Computed values

La2 O5 Sn1(010) slab (Pbam), 9.7 Å thick film | HISS (remark: doubtful: it includes the strain energy of another functional's geometry) | surface energy: 1.40 J/m²
Ge1 La1 Mg2 Sn1 (I4mm) | PET-MAD-S 1.6 (machine-learned potential) | volume: 24.4 Å³ per atom
C2 Hf2 N1 Zr1(11-20) slab (P-3m1), 4.9 Å thick film | PBEsol | density of states within about 0.2 eV of the Fermi level: 0.454 states/eV per atom
Ni3 Y1 Zn2 (Cmmm), hafnium on the yttrium site (HfY), 1 out of 6 | HSE12s | density of states within about 0.4 eV of the Fermi level: 0.435 states/eV per atom
Au2 Mg4 Sn1 (R-3m) | HSE06 (remark: doubtful: it includes the strain energy of another functional's geometry) | formation energy: -0.37 eV per atom
Fe8 Mn3 Si5 (Pm-3m) | PBEsol+DMFT | largest lasting moment of a d shell in the paramagnet: 2.707 μB | largest instantaneous moment of a d shell: 3.040 μB
F6 Re1 Zn1 (R-3) | TM | largest spin moment on one atom: 2.482 μB
CaLa2Ir, (11-20) film, about 8 Å thick (on the ordered crystal's own axes), with Y for the outermost Ca | PBEsol | work function: 2.97 eV
Co8LiZn3Ge4 (I4/mmm) | HSEsol (remark: doubtful: it includes the strain energy of another functional's geometry) | energy of mixing from Co2ZnGe and Co2LiGe in the P4/mmm structure: -39.91 meV/atom
Mg2 O4 Si1 (P-3m1), gallium on the silicon site (GaSi), 1 out of 6 | TASK | calculated widest gap near the Fermi level: 6.920 eV | calculated gap between filled and empty levels: 0.031 eV; vs expt.: undoped Mg2 O4 Si1 (forsterite, Pnma): band gap 7.8 eV
Au1 Cu1 O2 (I4_122), tin on the gold site (SnAu), 1 out of 8 | r2SCAN+SOC | density of states within about 0.4 eV of the Fermi level: 0.465 states/eV per atom
C1 N4 Ti1 W4 (Amm2) | PBEsol+DMFT | largest lasting moment of a d shell in the paramagnet: 0.039 μB | largest instantaneous moment of a d shell: 1.448 μB
In1 Li2 Mg1(110) slab (Fm-3m), 11.7 Å thick film | rMS-RPBEl | work function: 3.65 eV
In3 Mg3 Ni1 Rh2 (P-62m), neutral magnesium-on-rhodium antisite defect (MgRh), 27-atom simulation cell | PBEsol | density of states within about 0.4 eV of the Fermi level: 0.460 states/eV per atom
Hg4 Mg1 Te5(010) slab (R3m), 6.9 Å thick film | SevenNet-l3i5 (machine-learned potential) (remark: doubtful: the cell's symmetry or starting geometry may have kept it from a lower structure) | surface energy: 0.14 J/m²
Hf5CuSb3 (P63/mcm), neutral Hf-on-Sb antisite, 36-atom cell, from the pure elements | r2SCAN+D3(BJ)-ATM (remark: doubtful: it includes the strain energy of another functional's geometry) | formation energy: 1.91 eV
BaCa3Al8 (P3m1), Sc substituting for Ca (next to 12 Al, 3 Ba and 1 Ca), 1 in 9 | PBEsol | density of states within about 0.4 eV of the Fermi level: 0.521 states/eV per atom
Bi1 In1 Te2 (R3m) | PBEsol | shear modulus (Hill average): 15.40 GPa | Young's modulus (Hill average): 39.70 GPa | elastic constant C11: 45.40 GPa | elastic constant C12: 19.49 GPa | elastic constant C13: 24.00 GPa | elastic constant C33: 60.07 GPa
A15 V3Sn (Pm-3n), iridium on the vanadium site (Ir_V), 1 out of 24 | r2SCAN | density of states within about 0.4 eV of the Fermi level: 1.053 states/eV per atom
La5 Sn1 Zn2 (I4/mcm) | r2SCAN | lattice constant a: 8.627 Å | lattice constant c: 13.24 Å; vs expt.: a = 8.328, c = 14.334 Å (293 K, diffraction)
Al1 Hf1 Rh1 (Pnma), indium on the aluminum site (InAl), 1 out of 8 | PET-MAD-S 1.6 (machine-learned potential) | substitution energy: 0.97 eV
Cu3 Mg1 Zn2(10-10) slab (P6_3/mmc), 7.2 Å thick film | HSE06 | work function: 4.29 eV
Ba2 O5 Y2(010) slab (C2/m), 4.3 Å thick film | HSE12 | electron affinity: 0.83 eV
Mo1 Ti3 Zn2 (Cmmm) | PBEsol | bulk modulus: 139 GPa
Al4 Ca1 Hg4 Mg2 Sr1 (C2/m) | PET-MAD-S 1.6 (machine-learned potential) | bulk modulus: 57 GPa
Fe6Co5Ni, (10-10) film, about 10 Å thick ({211} on the underlying cubic axes), with Pt for the outermost Fe | HSE12s | density of states within about 0.2 eV of the Fermi level: 0.234 states/eV per atom | spin polarisation near the Fermi level: -4.40 % | largest spin moment on one atom: 3.573 μB
Ga2 Te5 (I4/m), scandium on the gallium site (ScGa), 1 out of 8 | r2SCAN | substitution energy: -1.72 eV
Ag2 Au1 S4 V1(100) slab (I-42m), 13.8 Å thick film | HSE06 (remark: doubtful: it includes the strain energy of another functional's geometry) | surface energy: 0.15 J/m²
Br4 I2 Pb2 Sr1 (Pm) | HSE06 | electron effective mass: 0.48 electron masses
MoNiCu (P-6m2), (11-20) surface, 6.1 Å film | r2SCAN | mean distance to the nearest neighbour: 2.427 Å | distance between the film's outermost nuclei: 4.343 Å | shortest distance between two atoms: 2.330 Å
In5Ga3P4As4 (Cm), neutral Ga vacancy (site 3 of 3), 32-atom cell | HLE16 (remark: doubtful: the moment doesn't fit the electron count, so bands are partly filled on this k-mesh) | net spin moment of the cell: 1.526 μB | largest spin moment on one atom: 0.425 μB
In1 Ni2 U2(100) slab (P4/mbm), 11.2 Å thick film | LDA (remark: doubtful) | work function: 3.63 eV